Simulation summary

Calculations on CuInSe4Si (space group I-4) with DFT-r2SCAN yield an atomic volume of 25.2 Å^3/atom.
With r²SCAN+rVV10, we obtain for the (3 1 -1) facet of CuHgInTe3 (space group Cm) a surface energy of 0.47 J m⁻².
Calculations on the (10-10) surface of Sc7P3 (space group P63mc) with r²SCAN+rVV10 yield a workfunction of 3.11 eV.
Calculations on Ga2SnTe (space group I-42d) with r²SCAN+rVV10 yield a shear modulus G of 27 GPa and a Young's modulus of 67 GPa.
In the lab, B2NdRu3 (P6/mmm) shows a volume of 13.32 Å³/atom (diffraction). Calculations on B2NdRu3 (space group P6/mmm) with DFT-r2SCAN yield an atomic volume of 13.4 Å^3/atom.
Calculations on GeSe2 (space group Fdd2) with strained cells' levels (r²SCAN, without spin-orbit coupling) yield a CBM deformation potential E_def of 0.9 eV.
Calculations on the (1 1 -1) facet of C2Nb2Ti (space group C2/c) with DFT-r2SCAN yield a surface energy of 2.32 J m⁻².
Calculations on the (1 0 0) facet of defect chalcopyrite CdGa2Se4 with DFT-r2SCAN yield a surface energy of 0.49 J m⁻².
Calculations on Ag2HgSe2 (space group C2/m) with r²SCAN+rVV10 yield a shear modulus G of 11 GPa and a Young's modulus of 30 GPa.
Calculations on O7Sc2Si2 (space group P-1) with DFT-r2SCAN yield a bulk modulus of 101 GPa.
With HSE06, of the electrons alone, at long wavelengths, we obtain for CuGaS4Zn2 (space group I-42m) a Δn of 0.013 and a refraction index of 2.373.
Calculations on Ge4Ni4Zr3 (space group Immm) with DFT-r2SCAN yield an electrical resistivity of a square nanowire 8 nm wide at room temperature (r2SCAN, with any SOC correction) of 59.9 μΩ·cm, a τ_Drude (300 K, r2SCAN, SOC-corrected where applicable) of 32.8 fs, a r2SCAN Ziman electron-phonon resistivity at 77 K, SOC-corrected where applicable of 6.45 μΩ·cm, a plasma frequency (r2SCAN, with any SOC correction) of 1.83 eV, a temperature coefficient of the phonon-limited resistivity at room temperature of 0.367 % per K and a resistivity along the most resistive direction divided by that along the least resistive (r²SCAN, any spin-orbit correction included) of 7.34.
Calculations on LiNbO3-type ZnSnO3 (space group R3c) with PBEsol, with HSE06's band energies yield a weighted electron mobility μ(m*_DOS/me)^(3/2) of 29 cm²/Vs and a μe ∥ c in a uniaxial crystal of 220 cm²/Vs.
With r²SCAN+rVV10, we obtain for the (100) surface of Sc3AuO (space group I4/mcm) a surface energy of 1.77 J m⁻².
Calculations on the (100) surface of Cs2HfTe3 (space group Cmcm) with DFT-r2SCAN yield an IP of 3.61 eV.
With DFT-r2SCAN, we obtain for the (0 0 1) facet of LuAM (Al2Lu4O9) a surface energy of 1.34 J m⁻².
Calculations on CdGa10O16 (space group R3m) (temperature: 300, grain: 20, mass of: Cd, mass: 24.3) with Boltzmann equation in r²SCAN, with Cd's mass set to 24.3 yield an off-diagonal share of the phonon thermal conductivity at room temperature from r2SCAN Boltzmann transport with one atomic species assigned a different mass of 10.38 %, a relative weight of four-phonon processes in the scattering of heat-conducting phonons at room temperature after changing the mass of one atomic species (r2SCAN Boltzmann transport) of 6.4 %, a phonon MFP at 50% κL accumulation at room temperature from the r2SCAN BTE with the atomic mass of one element modified of 69.3 nm, a κL along a at room temperature (BTE, r2SCAN, one element's mass modified) of 7.37 W/mK, a b-axis lattice thermal conductivity at room temperature (BTE, r2SCAN) with the atomic mass of one element changed of 7.37 W/mK and a κL along c at room temperature (r2SCAN BTE, mass of one atomic species changed) of 9.02 W/mK.
Calculations on Mg3O4Zn (space group Pm-3m) with DFT-r2SCAN yield a ρ of 4.46 g/cc, an energy above the lowest-energy combination of other phases of 22 meV/atom and a cohesive energy of 4.86 eV atom⁻¹.
Calculations on AlLu3N2 (space group P6_3/mmc) with DFT-r2SCAN yield a bulk modulus of 123 GPa.
With DFT-r2SCAN, we obtain for Ga4LaO12Pr3 (space group Pm) a κL along a at room temperature (BTE, r2SCAN) of 6.17 W/mK, a κ_lat,b (300 K, BTE, r2SCAN) of 5.06 W/mK, a phonon thermal conductivity along the c axis at room temperature from r2SCAN Boltzmann transport calculations of 4.71 W/mK, a phonon mean-free-path at a normalised accumulated thermal conductivity of 0.5 at room temperature (Peierls–Boltzmann equation, r²SCAN) of 44.8 nm, a κL (avg., isotopically pure, 300 K, r2SCAN-BTE) of 5.32 W/mK and a four-phonon scattering fraction for heat-carrying modes at room temperature from the Boltzmann transport equation with r2SCAN of 5.0 %.
With r²SCAN+rVV10, we obtain for In4MgNi (space group I4/mcm) a shear modulus G of 26 GPa and a Young's modulus of 68 GPa.
Calculations on the (0 0 1) facet of CaO6Sr2Te (space group P2_1/c) with DFT-r2SCAN yield a surface energy of 1.24 J m⁻².
With phonons alone in r²SCAN, at 300 K, we obtain for MgPd12Zr3 (space group P4/mmm) an electron mean free path λ at room temperature (r2SCAN, with any SOC correction) of 25.8 nm and an intrinsic (phonon-limited) resistivity ρe-ph at room temperature (r²SCAN plus SOC correction, if any) of 11.28 μΩ·cm.
With r²SCAN+rVV10 with independent particles and HSE06's gap, at 589 nm, we obtain for beta-AgO3V (space group Cm) an optical birefringence at λ = 589 nm (provided ħω is below the direct bandgap) of 0.268 and a real part of the refractive index at 589 nm (provided the direct gap exceeds the photon energy) of 2.70.